EuIr2 (Fd-3m) by DFT (PBE) -> volume 18.7 Å³/atom
LuCo2Si2 (I4/mmm) by r2SCAN meta-GGA -> bulk modulus 167 GPa
PbCa<sub>2</sub>I<sub>6</sub> (P-31m) by r2SCAN+rVV10 -> volume 41.0 Å³/atom
Ir<sub>2</sub>Ca<sub>2</sub>Si (C2/c) by DFT (PBE) -> theoretical band gap 0.00 eV
Zn<sub>2</sub>SiS<sub>4</sub> (I-4) by DFT (PBE) -> volume 20.6 Å³/atom
CoPtO3 (R3c) by r2SCAN+U -> theoretical least direct gap 1.30 eV
EuNbO4 (I41/amd) by r2SCAN meta-GGA -> volume 15.2 Å³/atom
RuMn<sub>2</sub>Br<sub>7</sub> (C2/m) by PBEsol+DMFT at 600 K, paramagnetic -> largest instantaneous local moment along one axis by DMFT 4.87 μB, paramagnet's largest lasting local moment along one axis by DMFT 4.9 μB
Cu2MnI4 (I-42m) by r2SCAN+U+rVV10 -> largest atomic moment 4.50 μB, magnetisation 0.00 T, lead of parallel spins over the best other order -1 meV per magnetic atom
FeCoSr<sub>2</sub>O<sub>6</sub> (I4/mmm) by r2SCAN+U -> largest atomic moment 3.29 μB, magnetisation 0.72 T, size of the spin polarisation at Fermi level 65 %; vs experiment: SrFe0.5Co0.5O3 (alloy, Pm-3m): saturation moment per atom = 0.604 μB
Ta<sub>2</sub>KCsSe<sub>6</sub> (Cm), start: HSE06 by GW (G₀W₀@HSE06) -> theoretical band gap 0.80 eV
Fe<sub>4</sub>BaS<sub>5</sub> (Imma) by r2SCAN+rVV10 -> density 4.12 g/cm³, energy above competing phases 46 meV/atom, cohesive energy 4.64 eV/atom
Al<sub>8</sub>SrBaTe<sub>14</sub> (C2) by r2SCAN+rVV10 -> density 4.29 g/cm³, energy above competing phases 91 meV/atom, cohesive energy 3.61 eV/atom
KSbS<sub>3</sub> (Amm2) by HSE06 hybrid DFT -> theoretical least direct gap 0.96 eV
K3NaS2 (P42/mcm) by HSEsol -> net moment 0.00 μB/atom
CoNbGe (Pnma) by DFT (PBE) -> theoretical band gap 0.00 eV